First-principles data

| compound | space group | functional | result | experimental value |
|---|---|---|---|---|
| Fr$_2$TlYF$_6$ | Fm$\bar{3}$m, #225 | r2SCAN shifted to the HSE06 gap | lowest photon energy with direct absorption coefficient α$_{dir}$ ≥ 10 μm⁻¹ 6.25 eV; direct absorption coefficient at 589 nm 0.00 per μm; ideal solar cell efficiency for a 0.5 μm thick absorber with direct absorption only 0.0 % | - |
| NaHF2 | Pnnm | r2SCAN + SOC | spin splitting of the valence band 0.00 meV; α (VB spin splitting) 0.00 eV Å; conduction band spin-splitting energy 0.00 meV; spin-splitting strength α in the conduction band 0.00 eV Å | - |
| TiPo | P6$_3$/mmc, #194 | DFT-r2SCAN | V/N 26.2 Å³/atom | volume 22.66 Å³/atom (diffraction) |
| RbKAgI$_3$ | P2$_1$/m, #11 | r2SCAN+rVV10 | main component V$_{zz}$ of the EFG tensor at Rb 2.46 ×10²¹ V/m²; EFG asymmetry parameter η at the Rb site 0.51; Rb quadrupolar coupling magnitude 7.96 MHz; position of the highest-frequency peak in the rubidium NQR spectrum 4.15 MHz; main component V$_{zz}$ of the EFG tensor at K -0.41 ×10²¹ V/m²; EFG asymmetry parameter η at the K site 0.21 | - |